First-principles data

SG4 gives Ag3AuSe2 in I4_132 a calculated HOMO-LUMO gap of 0.062 eV.

r2SCAN meta-GGA gives Mo2Ru3Ni (11-20) in P-6m2 (4.1 Å film) (remark: doubtful) a vacuum work function of 4.08 eV.

HSE06 hybrid DFT gives the (110) surface of RhSn4 in Ccce (11.1 Å film) (remark: doubtful: it includes the strain energy of another functional's geometry) a γ_surf of 0.74 J/m2.

DFT (PBEsol) predicts that Rh on the Ir site in IrPt in P4/nmm (1 in 16) (remark: doubtful: the average over energy may be far from the value at the Fermi level itself, and can even change the other way) has an electronic density of states near the Fermi level (within about 0.4 eV) of 1.156 states/eV per atom.

r2SCAN meta-GGA gives Ba5Sr2Au2 in P-3m1 a V/N of 53.0 Å^3/atom.

MS0 gives NbZn2Ga in P4/mmm an electronic density of states near the Fermi level (within about 0.4 eV) of 0.215 states/eV per atom.

r2SCAN meta-GGA predicts that Zr6IrSn2 in P-62m has an electronic density of states near the Fermi level (within about 0.4 eV) of 0.929 states/eV per atom.

r2SCAN meta-GGA gives Ti on the Cr site in Ta2Cr in I4/mmm (1 in 9) a cell parameter a of 3.142 Å, a c-axis lattice parameter of 9.742 Å, an average nearest-neighbor distance at the 8-coordinate dopant site of 2.735 Å and a ΔV_atom/V_atom of 1.269 %.

HISS predicts that Fe3GaSi2 in P6/mmm has a net magnetization of 1.05 μ_B/atom.

r2SCAN meta-GGA predicts that a (11-20) film of Sr2AsI (about 9 Å thick (on the ordered crystal's own axes), with N for the outermost As) has an ionization energy of 2.72 eV.

DFT (PBEsol) predicts that TiRh2Co in C2/m has a cell parameter a of 5.323 Å, a lattice constant b of 5.326 Å, a c-axis lattice parameter of 3.628 Å, a ρ of 10.09 g/cm³, an average nearest-neighbour interatomic distance of 2.614 Å and an average distance from Co to its 12 nearest neighbors of 2.630 Å.

r2SCAN+SOC gives a neutral C-site vacancy (next to 1 Hf, 3 Nb and 2 W) in HfNb4WC4 in P-1 (30-atom cell, from the pure elements) (remark: doubtful: it includes the strain energy of another functional's geometry) an energy of formation of 1.19 eV.

MACE-MPA-0 (machine-learned potential) gives CuAg3Cd2Ge2S2Te6 in P1 a compression modulus of 38 GPa.

DFT (PBEsol) predicts that BaTiO3 in Amm2 has a calculated maximum bandgap in the neighbourhood of the Fermi energy of 2.145 eV and a calculated HOMO-LUMO gap of 2.145 eV. In experiments on BaTiO3 (tetragonal, P4mm), the band gap is 3.2 eV (approximate).

MACE-MPA-0 (machine-learned potential) gives a neutral O-site vacancy in LaPtAlO6 in P312 (27-atom cell, from the pure elements) an energy of formation of 1.10 eV.

r2SCAN meta-GGA gives In5N2As2Sb (010) in Cm (4.0 Å film) an ionization energy of 5.42 eV.

DFT (PBEsol) predicts that Sc3Zr2Co2 in C2/m (remark: without LO-TO splitting) has a highest Γ-point phonon frequency of 250 cm^-1.

r2SCAN meta-GGA predicts that a neutral Ru-on-Al antisite (4-fold site) in RuPtAl4 in R-3m (24-atom cell) has an electronic density of states near the Fermi level (within about 0.4 eV) of 0.495 states/eV per atom.

HSE12 predicts that CsK2Cl3 (010) in Immm (13.1 Å film) has a calculated Eg^dir of 6.367 eV.

PET-OMAD-S (machine-learned potential) gives a neutral Rh-on-In antisite in Rh2InP in Pmmn (32-atom cell, from the pure elements) an energy of formation of 2.27 eV.

HISS gives IrCo7Ni2 (100) in C2/m (12.5 Å film) (remark: doubtful: it includes the strain energy of another functional's geometry) a γ_surf of 2.24 J/m2.

HSE03 gives Ca2CdSb2 (100) in Pnma (10.7 Å film) an ionization energy of 3.36 eV.

WC gives a neutral Zn vacancy in ZnCo2O4 in Fd-3m (28-atom cell) a calculated maximum bandgap in the neighbourhood of the Fermi energy of 0.449 eV and a calculated HOMO-LUMO gap of 0.000 eV. Measurements on ZnCo2O4 (Fd-3m) find a band gap of 1.3 eV (film, x-ray photoemission and absorption with optical spectroscopy).

HSE06 hybrid DFT gives Mn substituting for Re in a sheet of ReOF2 (1 in 8) (remark: doubtful) a vacuum work function of 7.58 eV.